Crystal  Space group  System  Method  Remark  Result  lab value
MgZn4O5  R3m  Al substituting for Zn (site 4 of 4), 1 in 12  LDA  doubtful  calculated widest gap in the density of states around E_F 0.550 eV  Zn0.8Mg0.2O (alloy, wurtzite, P63mc): optical gap 3.75 eV (film, 300 K, nominal composition, Mg fraction 0.1725 by EDX, Tauc plot of absorption)
scheelite HfGeO₄  -  neutral oxygen vacancy (VO), 24 atoms per supercell  PBE0@PBE  -  calculated widest gap in the density of states around E_F 4.832 eV; calculated highest occupied to lowest unoccupied eigenvalue gap 4.832 eV  -
rock-salt PbSe  Fm-3m  -  PBE  -  calculated widest gap in the density of states around E_F 0.212 eV; calculated highest occupied to lowest unoccupied eigenvalue gap 0.212 eV  band gap 0.26 eV (halite, 298 K)
diamond cubic Si  -  substitutional tin (SnSi), sublattice concentration 1/54  PBEsol  -  calculated widest gap in the density of states around E_F 0.423 eV; calculated highest occupied to lowest unoccupied eigenvalue gap 0.423 eV  undoped Si (adamantine, Fd-3m): band gap 1.12 eV (300 K)
monoclinic Zr₃Ge₃N₈  C2, #5  neutral germanium vacancy (VGe) (site 2 of 2), 28 atoms per supercell  HSE06@PBE  doubtful  calculated widest gap in the density of states around E_F 1.404 eV  -
trigonal AlGaCu₂O₄  P3̄m1, #164  -  HSE06  -  calculated widest gap in the density of states around E_F 2.980 eV; calculated highest occupied to lowest unoccupied eigenvalue gap 2.980 eV  CuAl0.5Ga0.5O2 (alloy, R-3m): band gap 2.84 eV (optical absorption)
Sb2Se3  -  sheet  PBEsol  -  calculated widest gap in the density of states around E_F 0.712 eV; calculated highest occupied to lowest unoccupied eigenvalue gap 0.712 eV  -
rhombohedral SbNi₂AlO₆  R3, #146  -  PBEsol  -  calculated widest gap in the density of states around E_F 0.695 eV; calculated highest occupied to lowest unoccupied eigenvalue gap 0.695 eV  -
wolframite-type TaScO₄  -  -  HSE06  -  calculated widest gap in the density of states around E_F 5.834 eV; calculated highest occupied to lowest unoccupied eigenvalue gap 5.834 eV  -
rhombohedral Al₃GaAs₄  R3m, #160  -  PBEsol  -  calculated widest gap in the density of states around E_F 1.156 eV; calculated highest occupied to lowest unoccupied eigenvalue gap 1.156 eV  Ga0.25Al0.75As (alloy, F-43m): band gap 2.0 eV (300 K, indirect, Schottky barrier photoresponse)
3R-InAgO₂  -  chlorine substituting for oxygen (ClO), sublattice concentration 1/14  r2SCAN  -  calculated widest gap in the density of states around E_F 0.596 eV; calculated highest occupied to lowest unoccupied eigenvalue gap 0.000 eV  undoped InAgO2 (α, delafossite, R-3m): band gap 1.9 eV
rhombohedral NaH₆Al₃Se₂O₁₄  R3̄m, #166  neutral hydrogen vacancy (VH), 26 atoms per supercell  HSE06@PBE  -  calculated widest gap in the density of states around E_F 2.674 eV; calculated highest occupied to lowest unoccupied eigenvalue gap 2.623 eV; net spin magnetisation per cell 1 Bohr magnetons; highest spin moment of any atom 0.432 Bohr magnetons  -
alpha-PbO2-type SnO₂  -  gallium substituting for tin (GaSn), sublattice concentration 1/8  BLYP  -  calculated widest gap in the density of states around E_F 1.056 eV; calculated highest occupied to lowest unoccupied eigenvalue gap 0.018 eV  SnO2 (Pbcn): band gap 3.74 eV (film, optical transmission)
graphite (C)  P6₃/mmc, #194  neutral hydrogen interstitial (Hᵢ), 36 atoms per supercell  HSE03  -  calculated widest gap in the density of states around E_F 0.448 eV; calculated highest occupied to lowest unoccupied eigenvalue gap 0.448 eV; net spin magnetisation per cell 1 Bohr magnetons; highest spin moment of any atom 0.097 Bohr magnetons  undoped C (graphite, P63/mmc): band gap 0.0 eV (0 K)
rhombohedral Ge₃Si₃N₈  R3, #146  carbon substituting for nitrogen (CN) (next to 3 Ge), sublattice concentration 1/16  PBEsol+D3(BJ)  -  calculated widest gap in the density of states around E_F 1.980 eV; calculated highest occupied to lowest unoccupied eigenvalue gap 0.836 eV  -
GaAl4P5  I-4  neutral Al vacancy, 30-atom cell  LDA  doubtful: the moment doesn't fit the electron count, so bands are partly filled on this k-mesh  calculated widest gap in the density of states around E_F 1.222 eV; calculated highest occupied to lowest unoccupied eigenvalue gap 0.000 eV  -
CaF2  Fm-3m  O substituting for F, 1 in 16  PBE0  doubtful: the cells may differ in a second way, such as a distortion that only some of them made, so their differences needn't come from the stated change  calculated widest gap in the density of states around E_F 6.534 eV; calculated highest occupied to lowest unoccupied eigenvalue gap 0.000 eV  undoped CaF2 (Fm-3m): band gap 12.5 eV
hexagonal Zn₂Co₃O₈  P6₃mc, #186  -  HSE06  -  calculated widest gap in the density of states around E_F 1.713 eV; calculated highest occupied to lowest unoccupied eigenvalue gap 1.713 eV; highest spin moment of any atom 0.794 Bohr magnetons  -
trigonal Ga₄TeSe₃  P3m1, #156  neutral selenium-on-tellurium antisite defect (SeTe), 32 atoms per supercell  PBE0@PBE  -  calculated widest gap in the density of states around E_F 1.813 eV; calculated highest occupied to lowest unoccupied eigenvalue gap 1.813 eV  -
rhombohedral ZnMgO₂  R3̄m, #166  neutral zinc-on-magnesium antisite defect (ZnMg), 28 atoms per supercell  B3LYP  -  calculated widest gap in the density of states around E_F 4.555 eV; calculated highest occupied to lowest unoccupied eigenvalue gap 4.555 eV  Mg0.5Zn0.5O (alloy): band gap 4.5 eV (film)
MgCd2Te3  P3m1  -  r2SCAN  -  calculated widest gap in the density of states around E_F 1.491 eV; calculated highest occupied to lowest unoccupied eigenvalue gap 1.491 eV  -
HfTiO4  I-4m2  Nb substituting for Ti, 1 in 5  PBEsol  -  calculated widest gap in the density of states around E_F 2.608 eV; calculated highest occupied to lowest unoccupied eigenvalue gap 0.000 eV  HfTiO4 (orthorhombic, Pbcn): optical gap 3.42 eV (film, as deposited, indirect allowed transition, XPS Hf:Ti 0.48:0.52, optical absorption)
hexagonal TlScS₂  P6₃/mmc, #194  calcium substituting for thallium (CaTl), sublattice concentration 1/8  r2SCAN  -  calculated widest gap in the density of states around E_F 1.200 eV; calculated highest occupied to lowest unoccupied eigenvalue gap 0.000 eV  undoped TlScS2 (P63/mmc): band gap 1.51 eV (optical)
monoclinic NaOH  -  chlorine substituting for oxygen (ClO), sublattice concentration 1/8  HSE06  -  calculated widest gap in the density of states around E_F 3.666 eV; calculated highest occupied to lowest unoccupied eigenvalue gap 0.000 eV  -
monoclinic SnSi₄Ge₅  Cm, #8  arsenic substituting for germanium (AsGe) (next to 4 Si), sublattice concentration 1/15  GFN1-xTB (tight binding)  -  calculated widest gap in the density of states around E_F 0.292 eV; calculated highest occupied to lowest unoccupied eigenvalue gap 0.000 eV  -
monoclinic MoWTe₄  Cm, #8  -  rVV10  -  calculated widest gap in the density of states around E_F 0.781 eV; calculated highest occupied to lowest unoccupied eigenvalue gap 0.781 eV  -
tetragonal GeSi₂N₄  I4̄2d, #122  neutral interstitial silicon (Siᵢ), 28 atoms per supercell  PBE  -  calculated widest gap in the density of states around E_F 0.656 eV; calculated highest occupied to lowest unoccupied eigenvalue gap 0.619 eV  -
monoclinic Sn₂GeSi₅  Pm, #6  indium substituting for germanium (InGe), sublattice concentration 1/4  TPSS  -  calculated widest gap in the density of states around E_F 0.240 eV; calculated highest occupied to lowest unoccupied eigenvalue gap 0.000 eV  -
monoclinic Sb₂S₃  C2/m, #12  -  HSE06  -  calculated widest gap in the density of states around E_F 1.822 eV; calculated highest occupied to lowest unoccupied eigenvalue gap 1.822 eV  Sb2S3 (Pnma): band gap 1.7 eV (0 K)
monoclinic BiSb₃SeTe₅  Cm, #8  neutral tellurium vacancy (VTe) (site 4 of 5), 30 atoms per supercell  HSE06@PBE  -  calculated widest gap in the density of states around E_F 0.309 eV; calculated highest occupied to lowest unoccupied eigenvalue gap 0.309 eV  -
trigonal Al₂PAs  P3m1, #156  neutral arsenic-on-phosphorus antisite defect (AsP), 36-atom simulation cell, +1.2% equibiaxial strain parallel to (0001)  PW91  doubtful  calculated widest gap in the density of states around E_F 1.689 eV  -
trigonal AlGaN₂  P3m1, #156  germanium substituting for gallium (GeGa) (site 2 of 2), sublattice concentration 1/8  PBE+rVV10L  -  calculated widest gap in the density of states around E_F 2.386 eV; calculated highest occupied to lowest unoccupied eigenvalue gap 0.000 eV  -